Simulation summary

Cd1 Mg4 Pd3 (R-3m) was studied in DFT-r2SCAN, where its average volume per atom equals 16.8 Å³ per atom.

chalcostibite copper antimony disulfide (-3.6% uniaxial strain along [010]) was studied in GLLB-SC, where its theoretical band gap equals 1.85 eV. Measurements on unstrained CuSbS2 (Pnma) find a band gap of 1.5 eV.

Within DFT (LDA), Ba1 Pd2 Sb2 (I4/mmm) (+3.6% uniaxial strain along [100]) is found to have an average volume per atom of 24.1 Å³ per atom.

Lu4 N1 O3 (Pm-3m) was studied in r2SCAN+rVV10, where its average volume per atom equals 12.8 Å³ per atom.

Cr1 O8 Rb1 S2 (P-3) (+2.4% shear strain between [0001] and [1-100]) was studied in DFT-PBEsol, where its theoretical band gap equals 1.96 eV.

Within SevenNet-0 (machine-learned potential), Co1 Rh1 Ta1 Zn1 (I-4m2) is found to have a heat of formation of -0.37 eV per atom.

Au1 Co3 Sn2 (P-3m1) (spins alternating (11-20) planes) was studied in DFT-PBEsol, where its D(E) averaged from about 0.4 eV below to about 0.4 eV above E_F equals 0.920 states/eV per atom, its max. atomic spin moment m_s equals 0.466 μ_B and its energy difference ΔE relative to the calculation started from ferromagnetic (FM) order equals 5.53 meV per Co atom.

Within OFR2, ScHf5 (Cm) (at 1 GPa) is found to have a D(E) averaged from about 0.2 eV below to about 0.2 eV above E_F of 0.671 states/eV per atom.

Within DFT-r2SCAN, AuS2Cl (C2221) (+0.5% uniaxial strain along [100]) is found to have a CBM effective mass of 0.56 m0.

Within DFT-PBEsol, Ga2 Ge1 Ir4 Mg4 Si1 (I4mm) is found to have a D(E) averaged from about 0.4 eV below to about 0.4 eV above E_F of 0.280 states/eV per atom.

Within DFT-r2SCAN, S3 Sn1 Zn1 (R-3) is found to have a hole effective mass m_h* harmonically averaged over directions of 0.548 m0.

Within DFT-PBEsol, FeCo2Ni2Pt (Amm2) (Amm2 order with 50% unlike pairs) is found to have an average volume per atom of 11.4 Å³ per atom.

Within GFN1-xTB (tight binding), Ru8 V1 (I4/mmm) is found to have a single-crystal elastic constant C44 of 208.9 GPa, a VRH Poisson's ratio of 0.211, a v_L (polycrystal) of 6.028 km/s, a S-wave velocity of the polycrystalline material of 3.647 km/s and a θ_D^el of 505.7 K.

Ni2 Ru3 (Immm) was studied in DFT-HSE06, where its heat of formation equals 0.26 eV per atom.

Within DFT-PBEsol, MgLa2Zn3Al4 (P-4m2) (remark: without LO-TO splitting) is found to have an ω_max(Γ) of 335 cm⁻¹.

BaKBiTe3 (P21/m) (on the lattice of BaAgBiTe3) was studied in DFT-r2SCAN, where its average nearest-neighbor distance equals 3.128 Å and its average distance from the K site to its 6 nearest neighbors equals 3.289 Å.

Within DFT-PBEsol, Cd7S5SeTe (R3m) (at 6 GPa) is found to have an average volume per atom of 19.8 Å³ per atom.

Within DFT-HSE06, M'-gadolinium tantalate is found to have a theoretical band gap of 5.63 eV.

Within DFT-PBEsol, potassium oxopentachloromolybdate(V) (I4mm) (-2% uniaxial strain along [100]) is found to have an average volume per atom of 24.8 Å³ per atom. In experiments on unstrained K2MoOCl5 (Pnma), the volume is 25.21 Å³/atom (diffraction).

Ba4 O12 Ru3 Ti1 (R-3m) (at 2.5 GPa) was studied in MS1, where its theoretical band gap equals 0.00 eV.

Within MACE-MPA-0 (machine-learned potential), Mg4P2BrCl (I-4) is found to have an average volume per atom of 26.5 Å³ per atom.

Ag4 Au1 Zn4 (I4/mmm) was studied in DFT-r2SCAN, where its bulk modulus equals 109 GPa.

Br6 Mn1 Ru1 (C2/m) was studied in mBEEF, where its magnetic moment equals 0.84 Bohr magnetons per atom.

BaAg2 (Cmmm) was studied in rVV10 (remark: doubtful: it includes the strain energy of another functional's geometry), where its heat of formation equals -0.35 eV per atom.

Bi2 Ge1 Te4 (R-3m) was studied in vdW-DF-C09, where its average volume per atom equals 31.8 Å³ per atom. In experiments on it, the volume is 29.61 Å³/atom (diffraction).

Within DFT-PBEsol, Ce2 In2 La1 (Imm2) (+1.6% uniaxial strain along [100], other dimensions held) is found to have a D(E) averaged from about 0.2 eV below to about 0.2 eV above E_F of 2.524 states/eV per atom, a degree of spin polarisation around E_F of 62.05 %, a max. atomic spin moment m_s of 0.701 μ_B, an elastic strain energy of 1.286 meV/atom and a uniaxial stress σ (positive in tension) of 0.997 GPa.

Within DFT-r2SCAN, RhAuCu4 (Pmmm) is found to have an average volume per atom of 13.0 Å³ per atom.

iron(II) sulfate (C2/c) (on the lattice of CuSO4) was studied in DFT-PBEsol, where its average nearest-neighbor distance equals 1.575 Å and its average distance from the Fe site to its 4 nearest neighbors equals 2.016 Å.

Within DFT-HSE06, ScAuSnS4 (Imma) is found to have a density of 5.289 g/cm3, an average nearest-neighbor distance of 2.505 Å, an a of 7.542 Å, a b-axis lattice constant of 7.599 Å, a unit-cell parameter c of 10.71 Å and an average distance from the Au site to its 4 nearest neighbors of 2.487 Å.

Au5 Co1 (C2/m) was studied in DFT-r2SCAN (remark: doubtful: the cell may not be fully relaxed), where its density equals 17.32 g/cm3, its average nearest-neighbor distance equals 2.778 Å, its b-axis lattice constant equals 2.911 Å, its unit-cell parameter c equals 7.978 Å, its interaxial angle β in the conventional cell equals 114.2 degrees and its average distance from the Co site to its 12 nearest neighbors equals 2.816 Å.

Within DFT-r2SCAN, Ti6Bi2O (C2/m) is found to have an average volume per atom of 17.3 Å³ per atom.

Ge1 Hf1 Mg2 O6 (R3) (R3 order with 54% unlike pairs) was studied in DFT-HSE06, where its theoretical band gap equals 5.34 eV.